DFT results

Q: What does PBEsol+D3(BJ) give for a freestanding sheet of tetradymite-type Sb2SeTe2 (3 layers thick)?
A: The theoretical band-gap energy is 0.26 eV.
As measured, bulk Sb2SeTe2 (R-3m) has a band gap of 0.34 eV (296 K, optical transmission).

Q: What does PBE+D3 give for the (010) AuCuSn2 surface (Pnnm, No. 58) (10.9 Å thick layer) (remark: doubtful)?
A: The N(E) within ~0.2 eV of EF is 0.424 states/eV per atom.

Q: What does HSE give for a sheet of WMo3O12 (Amm2) (1 layer)?
A: The theoretical direct gap Eg,dir is 1.979 eV.

Task: estimate the GGA-PBE result for the (001) C49 TiSi2 surface (Cmcm, No. 63) (7.2 Å thick layer).
Answer: vacuum work function 4.43 eV
In the lab, TiSi2 (Fddd) shows a work function of 3.95 eV.

Task: estimate the PBEsol+D3(BJ) result for the (11-20) ZnSiN2 surface (P3m1, No. 156) (7.6 Å thick layer).
Answer: theoretical band-gap energy 1.09 eV

Task: estimate the GGA-PBEsol result for a fluorine dopant on an oxygen site (F_O) (next to 2 Al, 1 Ga and 1 Zn) in Zn2GaAl3O8 (R-3m, No. 166) (sublattice concentration 1/16).
Answer: ΔE_sub 1.97 eV

Q: What does GGA-PBEsol give for the (001) PtCu2Al2 surface (C2/m, No. 12) (17.8 Å thick layer) (remark: doubtful: it includes the strain energy of another functional's geometry)?
A: The surface energy per unit area is 1.65 J m⁻².

Task: estimate the LDA result for a neutral boron monovacancy (V_B) (site 3 of 4) in ordered W0.5Mo0.5B2 (R3m, No. 160) (24-atom supercell).
Answer: mean outward relaxation of the nearest neighbours around the defect -0.059 Å and largest displacement magnitude among host-lattice atoms 0.061 Å

Q: What does PBE+D3(BJ) give for a freestanding sheet of O1-NiO2 (P-3m1, No. 164) (2 layers thick)?
A: The E_vac − E_VBM is 8.02 eV.

Task: estimate the GGA-PBEsol result for the (110) B1 BaO surface (7.8 Å thick layer).
Answer: E_vac − E_VBM 2.77 eV
In experiments on BaO (Fm-3m), the ionisation energy is 5 eV (photoemission threshold).

Q: What does GGA-PBEsol give for Li3MnO2F2 (Cmmm)?
A: The cell length a is 5.683 Å, the length of lattice vector b is 8.765 Å and the length of lattice vector c is 2.777 Å.

Q: What does PET-MAD-S 1.6 (machine-learned potential) give for the (100) ZrTiN surface (Pmn21, No. 31) (6.4 Å thick layer)?
A: The surface energy per unit area is 2.46 J m⁻².

Task: estimate the GGA-PBEsol result for a neutral oxygen monovacancy (V_O) in GaAlO3 (R-3, No. 148) (relative to the pure elements, supercell of 40 atoms).
Answer: defect formation enthalpy ΔHf 5.41 eV

Q: What does LDA give for an iridium dopant on a ruthenium site (Ir_Ru) in rutile RuO2 (sublattice concentration 1/8)?
A: The N(E) within ~0.4 eV of EF is 0.594 states/eV per atom.

Task: estimate the GGA-PBE result for Al substituting for Si in SiO2 (R32) (1 in 9).
Answer: ΔE_sub 2.39 eV

Q: What does HSE06@PBE give for the (0001) corundum-type In2O3 surface (R-3c, No. 167) (12.1 Å thick layer)?
A: The EA is 4.67 eV.
In the lab, In2O3 (Ia-3) shows an electron affinity of 4.5 eV.

Q: What does GGA-PBE give for ordered CdSe0.8Te0.2 (I-4m2, No. 119)?
A: The cell length a is 4.452 Å, the length of lattice vector c is 31.31 Å, the crystal density is 5.380 g cm⁻³, the mean NN distance is 2.709 Å and the smallest interatomic separation is 2.694 Å.

Q: What does HSE06@PBE give for the (001) rock-salt PbSe surface (Fm-3m, No. 225) (9.2 Å thick layer)?
A: The EA is 3.57 eV.
In experiments on PbSe (Fm-3m), the electron affinity is 4.2 eV.

Task: estimate the HSE result for the (001) monoclinic Co3Se4 surface (15.8 Å thick layer).
Answer: theoretical band-gap energy 0.00 eV

Task: estimate the GGA-PBEsol result for a freestanding sheet of HfSTe.
Answer: cell length a 3.733 Å, mean NN distance 2.637 Å, geometric thickness (center to center of the outermost atoms) 3.207 Å and average distance between Te and its 3 nearest neighbours 2.877 Å

Q: What does PBE+D3(BJ) give for Al3In2BN6 (P1, No. 1) (remark: doubtful: it includes the strain energy of another functional's geometry)?
A: The formation energy from the elements is -0.87 eV atom⁻¹.

Task: estimate the PET-MAD-S 1.6 (machine-learned potential) result for the (010) surface of Ti3SeS2 (Cm) (9.8 Å film).
Answer: surface energy per unit area 1.48 J m⁻²

Q: What does GGA-PBEsol give for InScGa2O6 (R3, No. 146)?
A: The modulus of rigidity (Hill average) is 79.03 GPa, the isotropic Young's modulus in the Voigt–Reuss–Hill (VRH) scheme is 208.9 GPa, the C11 is 328.9 GPa, the C12 is 164.4 GPa, the C13 is 124.4 GPa and the C33 is 284.9 GPa.

Q: What does r²SCAN give for NbN (P-3m1)?
A: The cell length a is 2.925 Å and the length of lattice vector c is 5.849 Å.